Calculated properties

With r2SCAN+SOC, we obtain for ScAu₄Zn₃ (P4/mmm, No. 123) a D(E) averaged from about 0.2 eV below to about 0.2 eV above EF of 0.320 states/eV per atom.
Calculations on Y₆AlSn (P4/mmm, No. 123) (on the lattice of Sc6AlSn) with HSE06 hybrid DFT yield a D(E) averaged from about 0.2 eV below to about 0.2 eV above EF of 0.851 states/eV per atom.
With WC, we obtain for In₇P₄As₂Sb (R3m, No. 160) (remark: doubtful: it includes the strain energy of another functional's geometry) a ΔEf of -0.16 eV atom⁻¹.
With r2SCAN meta-GGA, we obtain for AuTlI₃Br (Cc, No. 9) (remark: doubtful: it includes the strain energy of another functional's geometry) a ΔEf of -0.51 eV atom⁻¹.
Calculations on Ba2CaV2O8 (R-3m) with GGA-PBEsol (remark: doubtful) yield a mh* (harmonic average over directions) of 2.968 m₀.
With r2SCAN meta-GGA, we obtain for MgTe (R3m, No. 160) (at 1.5 GPa) (remark: without LO-TO splitting) an ω_max(Γ) of 284 cm-1.
With PBEsol on HSE06 bands with spin–orbit coupling, we obtain for ZnSiN₂ (P3m1, No. 156) a hole mobility in the ab plane at 300 K of 40.44 cm²/(V s), a μh (∥ c, 300 K) of 11.57 cm²/(V s), a 300 K mobility of holes in the loading direction of 40.44 cm²/(V s) and an average hole mobility perpendicular to the stress at 300 K of 26.00 cm²/(V s).
Calculations on Lu₂NS (P6₃/mmc, No. 194) with LAK yield a D(E) averaged from about 0.2 eV below to about 0.2 eV above EF of 0.316 states/eV per atom.
With HSE06 hybrid DFT, we obtain for BaAg2SiSe4 (I-42m) (+1% biaxial strain in the (001) plane) a lowest zone-center optical phonon frequency (negative if imaginary) of 15.26 cm-1.
With GGA-PBEsol, we obtain for ordered Mg₀.₈Hg₀.₂O (C2/m, No. 12) a conduction-band effective mass of 0.29 m₀.
Calculations on YTaGe (P4/nmm, No. 129) with PET-OMat-S (machine-learned potential) yield a ΔEf of -0.61 eV atom⁻¹.
With MACE-MPA-0 (machine-learned potential), we obtain for ordered In₀.₂Ga₀.₈P (R3m, No. 160) (-1% uniaxial strain along [0001]) a volume of 21.9 Å³ per atom.
Calculations on GePb₂Te₃ (P3̄m1, No. 164) (at 4 GPa) with HSE06 hybrid DFT yield a lowest zone-center optical phonon frequency (negative if imaginary) of 31.57 cm-1.
With MACE-MPA-0 (machine-learned potential), we obtain for Mg₄HgSe₂Te₃ (Imm2, No. 44) a bulk modulus B of 39 GPa.
With HSE06 hybrid DFT, we obtain for Cu₃SbTeS₃ (R3m, No. 160) a theoretical bandgap energy of 0.00 eV.
Calculations on MnPt₂Ni₉ (P3̄m1, No. 164) with GGA-PBEsol yield a ΔEf of -0.06 eV atom⁻¹.
With MS-B86bl, we obtain for Co₂B (I4/mcm, No. 140) a volume of 8.6 Å³ per atom. Experimentally, it has a volume of 8.85 Å³/atom (diffraction).
With HSE06 hybrid DFT, we obtain for ScAuS₂ (R3m, No. 160) a ΔEf of -1.23 eV atom⁻¹.
Calculations on RbNaCd₂P₂ (P4mm, No. 99) (on the lattice of RbNaMg2P2) with r2SCAN+D4 yield a lowest zone-center optical phonon frequency (negative if imaginary) of 75.80 cm-1.
With HSE06 hybrid DFT, we obtain for BeMgSn₂P₄ (I4̄2m, No. 121) a theoretical bandgap energy of 1.53 eV.
Calculations on InSbTe3 (R3m) (+3% shear strain between [1-100] and [0001]) with r2SCAN+D3(BJ) (remark: without LO-TO splitting) yield an ω_max(Γ) of 170 cm-1.
With HSE06 hybrid DFT, we obtain for CuAl₄InO₈ (R3m, No. 160) (on the lattice of CuAl4GaO8) an average nearest-neighbor distance ⟨dNN⟩ of 1.849 Å and an average nearest-neighbor distance at the 6-coordinate In site of 2.078 Å.
Calculations on Na₂Mg₂Si₂O₇ (P3̄1m, No. 162) with r2SCAN meta-GGA yield a ΔEf of -2.85 eV atom⁻¹.
With GGA-PBEsol, we obtain for Li₂Al₂TeSe₃ (C2, No. 5) a mh* (harmonic average over directions) of 0.527 m₀, an arithmetic mean of the Voigt and Reuss shear moduli of 15.80 GPa, a polycrystalline Young's modulus (Hill) of 41.41 GPa, a highest zone-center phonon frequency of the computed cell of 370.6 cm-1, a formation energy referenced to the I4̄2d phases of LiAlSe₂ and LiAlTe₂ of 7.938 meV/atom and a Poisson's ratio from the Hill-averaged bulk and shear moduli of 0.310.
Calculations on LaRuIn5 (P4/mmm) with WC yield a ΔEf of -0.36 eV atom⁻¹.
With GGA-PBEsol, we obtain for Cs2LiScCl6 (P-3m1) (on the lattice of Cs2LiAlCl6) a lowest zone-center optical phonon frequency (negative if imaginary) of 40.47 cm-1, an orientationally averaged electronic relative permittivity εr,∞ of 3.145, an isotropically averaged refractive index n(λ → ∞) of 1.773 and a signed birefringence (nε − nω) of 0.024.
With r2SCAN meta-GGA, we obtain for MgAl₂Se₄ (P4̄2m, No. 111) (remark: without LO-TO splitting) an ω_max(Γ) of 419 cm-1.
Calculations on MgV₂Te₄ (C2/m, No. 12) with r2SCAN meta-GGA yield a lowest zone-center optical phonon frequency (negative if imaginary) of 80.70 cm-1.
Calculations on In₂AlGaSe₄ (P1, No. 1) (+1.6% biaxial strain in the (001) plane) with GGA-PBEsol yield a unit-cell parameter a of 6.264 Å, a unit-cell edge length b of 6.380 Å, a c-axis length of 6.795 Å, a ρ of 5.077 g/cm^3, an average nearest-neighbor distance ⟨dNN⟩ of 2.571 Å and a shortest Ga–neighbor distance in the first coordination shell of 2.427 Å.
Calculations on Sr₂Ir₂AlSi (P4mm, No. 99) with GGA-PBEsol yield a ΔEf of -0.65 eV atom⁻¹.
Calculations on AuCuGaAl (Cmme, No. 67) with r2SCAN meta-GGA yield a ρ of 9.374 g/cm^3, an average nearest-neighbor distance ⟨dNN⟩ of 2.531 Å, a unit-cell parameter a of 5.066 Å, a unit-cell edge length b of 7.395 Å, a c-axis length of 6.756 Å and an average nearest-neighbor distance at the 14-coordinate Au site of 2.994 Å.
With LDA (VWN), we obtain for Zr2Se3Te (P3m1) (on the lattice of Pt2Se3Te) a D(E) averaged from about 0.2 eV below to about 0.2 eV above EF of 0.256 states/eV per atom.